First-principles data

Calculations on Fe<sub>2</sub>O<sub>9</sub>Se<sub>3</sub> (P6<sub>3</sub>/m) (uniaxial strain ∥ [0001]: +3%, transverse dimensions constant) with PBEsol (remark: not the ground state) yield a net magnetic moment μ of 0.71 μB per atom.
Calculations on Ti3SiO4 (Imm2) with PBEsol yield a density of states N(E) averaged over approximately E<sub>F</sub> ± 0.2 eV of 0.367 states/eV per atom.
Calculations on lithium iron(II) chloride (Li<sub>2</sub>FeCl<sub>4</sub>) (Cmmm) with PBEsol yield a volume of 18.4 Å³ per atom.
With Stillinger-Weber (force field), we obtain for Cd4Hg4S7Se (Pm) a B<sub>0</sub> of 63 GPa.
Calculations on hafnium titanate (HfTiO<sub>4</sub>) (C2) (under biaxial strain of -1% in the (001) plane) with B3LYP yield a calculated E<sub>g</sub>^dir of 4.497 eV.
Calculations on Pb2ZrSnO6 (P4/mmm) with revPBE yield a frequency of the lowest Γ-point optical mode (negative values denote imaginary frequencies) of -106.2 cm⁻¹.
With LDA, we obtain for IrO<sub>4</sub>Ti (Cmmm) (uniaxial strain ∥ [001]: +2%, transverse dimensions constant) a density of states N(E) averaged over approximately E<sub>F</sub> ± 0.2 eV of 0.376 states/eV per atom.
With CHGNet 0.3.0 (machine-learned potential), we obtain for rhombohedral lanthanum ferrite ((0001) in-plane biaxial strain of -4.5%, no out-of-plane cell relaxation) a strain energy E<sub>s</sub> of 63.73 meV atom⁻¹ and a half-trace of the in-plane stress tensor (compression negative) of -21.73 GPa.
Calculations on Sc3GaC (Pm-3m) with WC (remark: doubtful) yield a density of states N(E) averaged over approximately E<sub>F</sub> ± 0.2 eV of 0.171 states/eV per atom.
Calculations on AlAuTe<sub>2</sub> (R3m) with PBE+SOC yield a density of states N(E) averaged over approximately E<sub>F</sub> ± 0.2 eV of 0.202 states/eV per atom and an average Fermi velocity of 3.480 10⁵ m/s.
With r2SCAN, we obtain for ZnAu2PbSn2 (R3m) a density of states N(E) averaged over approximately E<sub>F</sub> ± 0.2 eV of 0.373 states/eV per atom.
With PBE+U, we obtain for NaV8O13 (P1) a highest spin magnetic moment among all atomic sites of 1.870 Bohr magnetons.
With PET-OMat-S (machine-learned potential), we obtain for As<sub>2</sub>Ga<sub>4</sub>P<sub>3</sub>Sb (R3m) an elastic tensor component C<sub>11</sub> of 68.14 GPa, an elastic tensor component C<sub>12</sub> of 64.42 GPa, an elastic tensor component C<sub>13</sub> of 33.14 GPa, an elastic tensor component C<sub>33</sub> of 89.16 GPa and an elastic tensor component C<sub>44</sub> of -191.4 GPa.
Calculations on CoNiPt<sub>2</sub> (Cmmm) (under biaxial strain of +1.5% in the (100) plane) with PBEsol (remark: not the ground state) yield a first-shell Pt bond distance (max.) of 2.724 Å and a strain perpendicular to the (100) plane of -1.067 %.
With PBE, we obtain for Ga3PAsSb (P3m1) a formation energy of -0.25 eV atom⁻¹.
Calculations on PtPdSi (I-4m2) with LDA yield a density of states N(E) averaged over approximately E<sub>F</sub> ± 0.2 eV of 0.424 states/eV per atom and an average Fermi velocity of 6.980 10⁵ m/s.
With r2SCAN, we obtain for sodium lanthanum titanate (NaLaTi<sub>2</sub>O<sub>6</sub>) (I-42m) (remark: doubtful) a directionally averaged hole effective mass (harmonic mean) of 1.957 m_0.
Calculations on Li6ZnO4 (P42/nmc) with LDA+U yield a m<sub>e</sub>* of 0.58 m_0.
With r2SCAN+D3(BJ), we obtain for HfSSe (P3m1) (under biaxial strain of -1.5% in the (0001) plane) a calculated VBM–CBM gap of 0.41 eV.
Calculations on Cd<sub>2</sub>MgS<sub>4</sub>Zn (P3m1) with r2SCAN+D3(BJ) yield a m<sub>e</sub>* of 0.20 m_0.
Calculations on Ga2AlSbAs2 (Cm) (-2% biaxial strain in the (001) plane) with PBEsol yield a m<sub>e</sub>* of 0.05 m_0.
Calculations on ZnGaS2Cl (P2/m) with MACE-MPA-0 (machine-learned potential) yield a volume of 21.6 Å³ per atom.
With PET-OMat-S (machine-learned potential), we obtain for SSe<sub>3</sub>W<sub>2</sub> (P-6m2) (remark: doubtful: it includes the strain energy of another functional's geometry) a formation energy of -0.60 eV atom⁻¹.
Calculations on Au<sub>4</sub>V (I4/m) (under biaxial strain of -2.4% in the (110) plane) with PBE yield a unit cell dimension c of 3.947 Å, a density ρ of 16.44 g/cc, a mean distance to the closest neighbouring atom of 2.811 Å, a distance from vanadium to the closest atom in its first coordination shell of 2.809 Å, a first-shell V bond distance (max.) of 3.012 Å and a strain perpendicular to the (110) plane of 3.577 %. In the lab, unstrained Au4V (Ni4Mo type, I4/m) shows a = 6.4, c = 3.98 Å.
With PBE, we obtain for C<sub>4</sub>Ge<sub>2</sub>Si<sub>5</sub>Zr (Pmm2) a volume of 14.6 Å³ per atom.
With PBE+U, we obtain for Ba<sub>2</sub>Co<sub>3</sub>KO<sub>6</sub> (Fmm2) a net magnetic moment μ of 0.25 μB per atom.
With r2SCAN, we obtain for AuBiO<sub>2</sub> (P4mm) (remark: doubtful: the average over energy may be far from the value at the Fermi level itself, and can even change the other way) a density of states N(E) averaged over approximately E<sub>F</sub> ± 0.2 eV of 0.140 states/eV per atom.
Calculations on zinc oxide (ZnO) with LDA yield a volume of 11.4 Å³ per atom. As measured, it has a volume of 11.90 Å³/atom (293 K, diffraction).
Calculations on 4H-silicon carbide (P6<sub>3</sub>mc) (under biaxial strain of +1.6% in the (0001) plane) with RPBE yield a volume of 11.0 Å³ per atom. In experiments on unstrained SiC (24-layer polytype, R3m), the volume is 10.37 Å³/atom (diffraction).
Calculations on As<sub>4</sub>CLa<sub>4</sub>Ti (P-6m2) (pressurized to 4 GPa) with PET-OMat-S (machine-learned potential) yield a volume of 30.1 Å³ per atom.
Calculations on cubic titanium hydride with PBEsol (remark: without LO-TO splitting) yield a maximum zone-center phonon frequency (no LO-TO splitting) of 1311 cm⁻¹.
With r2SCAN+D3(BJ), we obtain for SSeSn (Cm) (under biaxial strain of +1% in the (001) plane) a first-shell S bond distance (max.) of 2.616 Å and a strain perpendicular to the (001) plane of -0.725 %.